DFT results

| compound | space group | case | theory | remark | result | expt. |
|---|---|---|---|---|---|---|
| ordered Zr0.5Hf0.5O2 | P-4m2 | neutral point defect Hf_i, 24-atom cell | HSE06@PBE | - | theoretical maximum bandgap in the neighbourhood of the Fermi energy 3.263 eV; theoretical E_LUMO − E_HOMO 1.371 eV | - |
| tin disulfide | Fd-3m | - | PBE0@PBE | - | theoretical maximum bandgap in the neighbourhood of the Fermi energy 2.655 eV; theoretical E_LUMO − E_HOMO 2.655 eV | SnS2 (hexagonal, P-3m1): band gap = 2.3 eV |
| ordered Hf0.75Zr0.25Se2 | P2/m | - | hybrid DFT (HSE06) | - | theoretical maximum bandgap in the neighbourhood of the Fermi energy 0.796 eV; theoretical E_LUMO − E_HOMO 0.796 eV | - |
| Ga2Al3AsSb4 | Cm | - | HSE06@PBE | - | theoretical maximum bandgap in the neighbourhood of the Fermi energy 0.861 eV; theoretical E_LUMO − E_HOMO 0.861 eV | - |
| MgAl2S2Se2 | I4_1md | - | revPBE | - | theoretical maximum bandgap in the neighbourhood of the Fermi energy 1.903 eV; theoretical E_LUMO − E_HOMO 1.903 eV | - |
| tausonite (strontium titanate) | - | point defect La_Sr, 25% La | DFT-PBEsol | - | theoretical maximum bandgap in the neighbourhood of the Fermi energy 2.146 eV; theoretical E_LUMO − E_HOMO 0.000 eV | undoped SrTiO3 (Pm-3m): band gap = 3.2 eV (powder, photoelectrochemical photocurrent spectrum) |
| barium zirconate | Cmmm | point defect N_O (site 2 of 2), under +0.8% of biaxial strain in the (110) plane, 8.33% N | HSE06@PBE | - | theoretical maximum bandgap in the neighbourhood of the Fermi energy 2.131 eV; theoretical E_LUMO − E_HOMO 1.404 eV; total magnetization of the cell 1 Bohr magnetons; maximum local spin moment 0.243 Bohr magnetons | undoped BaZrO3 (Pm-3m): band gap = 5.02 eV (powder, diffuse reflectance) |
| Ag5PS4Cl2 | Amm2 | Ge substituting for P, 1 in 4 | DFT-PBEsol | - | theoretical maximum bandgap in the neighbourhood of the Fermi energy 1.216 eV; theoretical E_LUMO − E_HOMO 0.000 eV | undoped Ag5PS4Cl2 (Amm2): optical gap = 2.71 eV (at room temperature, by diffuse reflectance) |
| α-LiAlO2 | R-3m | - | r2SCAN+D3(BJ) | - | theoretical maximum bandgap in the neighbourhood of the Fermi energy 7.403 eV; theoretical E_LUMO − E_HOMO 7.403 eV | - |
| gold(III) oxide | Fdd2 | neutral point defect V_O (2-fold site), 30-atom cell | PBE+D3 | - | theoretical maximum bandgap in the neighbourhood of the Fermi energy 0.576 eV; theoretical E_LUMO − E_HOMO 0.576 eV | - |
| molybdenum disulfide | - | point defect Sb_S in a sheet, 4.17% Sb | DFT (LDA) | doubtful: the moment doesn't fit the electron count, so bands are partly filled on this k-mesh | theoretical maximum bandgap in the neighbourhood of the Fermi energy 1.522 eV; theoretical E_LUMO − E_HOMO 0.000 eV | - |
| W2Mo2SSe7 | Cm | - | r2SCAN+D3(BJ) | - | theoretical maximum bandgap in the neighbourhood of the Fermi energy 0.885 eV; theoretical E_LUMO − E_HOMO 0.885 eV | - |
| Sn3Ge2SiN8 | Pm | neutral point defect V_N (site 2 of 8), 28-atom cell | DFT-PBEsol | - | theoretical maximum bandgap in the neighbourhood of the Fermi energy 0.614 eV; theoretical E_LUMO − E_HOMO 0.000 eV | - |
| tetragonal barium titanate | P4mm | neutral point defect O_i, 30-atom cell | hybrid DFT (HSE06) | - | theoretical maximum bandgap in the neighbourhood of the Fermi energy 3.445 eV; theoretical E_LUMO − E_HOMO 3.445 eV | undoped BaTiO3 (P4mm): band gap = 3.4 eV |
| willemite-II silicon nitride | - | neutral point defect O_i, 28-atom cell | DFT-PBE | - | theoretical maximum bandgap in the neighbourhood of the Fermi energy 3.278 eV; theoretical E_LUMO − E_HOMO 3.278 eV | undoped Si3N4 (amorphous): band gap = 5.0 eV (298 K) |
| rock-salt sodium chloride | - | neutral point defect V_Na, 32-atom cell | PBEsol+D3(BJ) | - | theoretical maximum bandgap in the neighbourhood of the Fermi energy 5.395 eV; theoretical E_LUMO − E_HOMO 0.000 eV | undoped NaCl (Fm-3m): band gap = 8.75 eV (at an uncertain temperature) |
| InAlN2 | I-42d | - | DFT-PBEsol | - | theoretical maximum bandgap in the neighbourhood of the Fermi energy 1.367 eV; theoretical E_LUMO − E_HOMO 1.367 eV | Al0.5In0.5N (alloy, wurtzite, P63mc): optical gap = 2.56 eV (film, sputtered on sapphire, degenerate n-type 10^20-10^21 cm-3, Burstein-Moss shifted) |
| ordered AlP0.2As0.8 | Cm | point defect Ge_As (site 2 of 2), 1 in 12 | PBE+D3 | - | theoretical maximum bandgap in the neighbourhood of the Fermi energy 1.091 eV; theoretical E_LUMO − E_HOMO 0.000 eV | - |
| layered lithium cobalt oxide | R-3m | point defect Cd_Li, 1 in 7 | DFT-PBEsol | doubtful | theoretical maximum bandgap in the neighbourhood of the Fermi energy 0.702 eV | - |
| Cs2AuCuO2 | C2/m | - | DFT-PBEsol | - | theoretical maximum bandgap in the neighbourhood of the Fermi energy 1.187 eV; theoretical E_LUMO − E_HOMO 1.187 eV | - |
| rutile GeO2 | P42/mnm | - | PW91 | - | theoretical maximum bandgap in the neighbourhood of the Fermi energy 1.674 eV; theoretical E_LUMO − E_HOMO 1.674 eV | band gap = 4.68 eV (rutile, 10 K, optical absorption) |
| Bi2Sb2SeTe5 | - | neutral Te-on-Bi antisite (next to 1 Se and 5 Te) in a sheet, 20-atom cell | DFT (r2SCAN) | - | theoretical maximum bandgap in the neighbourhood of the Fermi energy 0.241 eV; theoretical E_LUMO − E_HOMO 0.000 eV | - |
| Y3Sc2InN6 | P3m1 | point defect Zr_Sc (site 1 of 2), 1 in 6 | DFT-PBE | - | theoretical maximum bandgap in the neighbourhood of the Fermi energy 0.394 eV; theoretical E_LUMO − E_HOMO 0.000 eV | - |
| HfZrTi2O8 | Pm | neutral O vacancy (site 4 of 8), 24-atom cell | hybrid DFT (HSE06) | - | theoretical maximum bandgap in the neighbourhood of the Fermi energy 3.725 eV; theoretical E_LUMO − E_HOMO 0.982 eV | - |